DFT results

Within DFT-PBEsol, VMgGe (1 0 0) (P4/nmm) (5.7 Å film) is found to have a surface formation energy of 1.66 J m⁻².

Sc3Te4 (C2/m) was studied in PET-MAD-S 1.6 (machine-learned potential), where its average volume per atom equals 29.1 Å³/atom.

Within DFT-PBEsol, Ni2TaHf3 (1 1 0) (Fmm2) (8.8 Å film) is found to have a DOS within ~0.2 eV of E_F of 1.052 states/eV per atom.

V3C2 (Cmcm) was studied in PET-OMat-S (machine-learned potential), where its E_form equals -0.53 eV/atom.

NiPd2Pt2Fe4 (1 0 0) (C2/m) (21.5 Å film) was studied in DFT-PBEsol, where its surface formation energy equals 2.24 J m⁻².

SnAg2Te3 (0 1 0) (Fdd2) (20.3 Å film) was studied in PBEsol+D3(BJ), where its IP equals 4.77 eV.

A neutral In interstitial in In3GaP4 (I-42m) (32-atom cell, from the pure elements) was studied in SevenNet-0 (machine-learned potential), where its E_form equals 2.52 eV.

Within BLYP, Pt2AgGa (P4/mmm) is found to have a DOS within ~0.4 eV of E_F of 0.255 states/eV per atom.

Within r2SCAN+rVV10, the (11-20) surface of CsO3Cl (R3m) (9.5 Å film) is found to have an electron affinity χ of 0.78 eV.

The neutral point defect Vac_Sb (5-fold site) in ZnTi2Sb3 (P-4m2) (24-atom cell, from the pure elements) was studied in MACE-MPA-0 (machine-learned potential), where its E_form equals 2.59 eV.

Within DFT-HSE06, Mn2GeBr6 (C2/m) is found to have a maximum site-projected spin moment of 4.657 Bohr magnetons.

W2B3 (Imm2) was studied in N12, where its E_form equals -0.43 eV/atom.

Within DFT-r2SCAN, the neutral point defect W_Ti (next to 8 Ti and 6 W) in W5Ti3 (C2/m) (24-atom cell) is found to have a max. displacement of host atoms of 0.050 Å.

Within N12, the neutral point defect Zn_i in Al2Zn2MgBa (P-3m1) (24-atom cell, from the pure elements) is found to have an E_form of 0.66 eV.

Within MACE-MPA-0 (machine-learned potential), a neutral Sb vacancy (site 6 of 7) in In7GaAsSb7 (Cm) (48-atom cell, from the pure elements) is found to have an E_form of 1.94 eV.

RhCo4Ru3 (Pmm2) was studied in MACE-MPA-0 (machine-learned potential), where its average volume per atom equals 12.5 Å³/atom.

The point defect Co_Ru in Ga3PtRu2 (P4/mmm) (1 in 8) was studied in MACE-MPA-0 (machine-learned potential), where its energy of substitution equals 0.23 eV.

Hf substituting for Sb in Cu3SbSe4 (I-42m) (1 in 4) was studied in DFT-r2SCAN, where its energy of substitution equals -3.01 eV.

In2Ag3Au4 (0 0 1) (C2/m) (8.4 Å film) was studied in r2SCAN+SOC, where its surface formation energy equals 1.00 J m⁻².

Within DFT-r2SCAN, the point defect Re_Cu in copper(I) tetracyanoborate (P-43m) (1 in 4) (remark: doubtful) is found to have a maximum site-projected spin moment of 0.496 Bohr magnetons.

PdCeSb (P6_3/mmc) was studied in PET-OMat-S (machine-learned potential), where its average volume per atom equals 24.7 Å³/atom.

Within DFT-r2SCAN, TlYSSe (11-20) (P6_3mc) (8.0 Å film) is found to have a calculated band gap E_g of 2.33 eV.

ScInCS (P2/m) was studied in BEEF-vdW, where its DOS within ~0.4 eV of E_F equals 0.192 states/eV per atom.

RbSbTe2 (R3m) was studied in DFT-PBEsol, where its calculated max. energy gap near E_F equals 0.609 eV and its calculated occupied-unoccupied gap equals 0.609 eV.

A (100)-cut slab of PbAu2Y2 (about 8 Å thick, with Cd for the outermost Au) was studied in GAM, where its workfunction equals 3.46 eV.

Sn2HgS3 (I4/mmm) was studied in DFT-HSE06, where its DOS within ~0.2 eV of E_F equals 0.231 states/eV per atom.

MoCaSr2O6 (P2_1/c) was studied in DFT-r2SCAN, where its lattice constant a equals 5.749 Å, its length of lattice vector b equals 5.870 Å and its lattice parameter c equals 9.979 Å. In the lab, it shows a = 5.762 Å (295 K, neutron powder diffraction, on the paper's own axes).

Within r2SCAN+rVV10, Zn2Ni3Ti (10-10) (P-3m1) (7.1 Å film) is found to have a DOS within ~0.2 eV of E_F of 0.662 states/eV per atom.

Within DFT-HSE06, PbCs2F2Cl2 (1 0 0) (I4/mmm) (4.9 Å film) is found to have an IP of 6.27 eV.

The (0001) surface of VCo2Ni (R-3m) (17.9 Å film) was studied in DFT-PBEsol (remark: doubtful), where its DOS within ~0.2 eV of E_F equals 0.843 states/eV per atom, its DOS spin polarization near E_F equals -41.82 % and its maximum site-projected spin moment equals 1.056 Bohr magnetons.

Within DFT-PBEsol, Y4LaP5 (0 0 1) (Immm) (10.0 Å film) is found to have a calculated band gap E_g of 0.00 eV.

A freestanding sheet of nickel dioxide (P6_3mc) (3 layers) was studied in rVV10, where its calculated band gap E_g equals 0.87 eV.